Q: What does PBE0-1/3 give for kesterite-type Cu2ZnGeS4 (+3% biaxial strain in the (110) plane, other dimensions held)?
A: The calculated smallest direct gap is 3.179 eV.
Measurements on unstrained Cu2ZnGeS4 (I-4) find a band gap of 2.11 eV (10 K, optical transmission).

Task: estimate the HSE06+D3(BJ) result for NbS2F2 (P-1) (at 4 GPa).
Answer: calculated band gap 2.59 eV

Task: estimate the r²SCAN result for Pt2Mo-type VNi2 (Immm) (-0.8% biaxial strain in the (001) plane).
Answer: longest distance from Ni to its first shell of neighbours 2.545 Å and strain normal to the (001) plane 0.587 %

Q: What does r²SCAN give for the Mg-Sc-Pt-Au compound MgScPtAu (F-43m) (on the lattice of MgScPtCu)?
A: The density of states within about 0.2 eV of the Fermi level is 0.417 states/eV per atom and the mean Fermi velocity is 8.980 10⁵ m/s.

Q: What does GGA-PBEsol give for Ba4SiGeS4Se4 (Pm) (+0.75% uniaxial strain along [010])?
A: The volume is 28.0 Å³/atom.

Q: What does GGA-PBEsol give for the La-Sc-Cu compound La2ScCu (P4mm)?
A: The mean Fermi velocity is 2.745 10⁵ m/s, the Drude plasma energy (mean over directions) is 4.027 eV, the Drude plasma energy (in the basal plane) is 4.319 eV, the Drude plasma energy (along c) is 3.368 eV, the resistivity times mean free path, ρλ (mean over directions) is 10.79 10⁻¹⁶ Ω m² and the resistivity times mean free path, ρλ (in the basal plane) is 9.613 10⁻¹⁶ Ω m².

Q: What does HSE06+D3(BJ) give for C6N6O3 (P63/m) (at 2 GPa)?
A: The volume is 11.8 Å³/atom.

Task: estimate the GGA-PBEsol result for Al5P2As3 (C2) (remark: doubtful).
Answer: mean electron mass 0.31 m_e

Task: estimate the GGA-PBEsol result for ZnHgSe2 (Cm) (+2% uniaxial strain along [001]).
Answer: lowest optical phonon at the zone centre (negative if imaginary) 19.35 cm⁻¹

Q: What does DFT-LDA give for the Sc-Zr-Ni compound ScZrNi2 (P4/mmm)?
A: The energy of formation is -0.44 eV/atom.

Q: What does GGA-PBEsol give for Sr2Fe2OSe2F2 (I4/mmm) (at 4 GPa)?
A: The largest spin moment on one atom is 2.856 μB.

Q: What does GGA-PBEsol give for zirconium titanium silicide (ZrTiSi2) (P21/m)?
A: The phonon-limited resistivity at 300 K is 21.0 μΩ cm.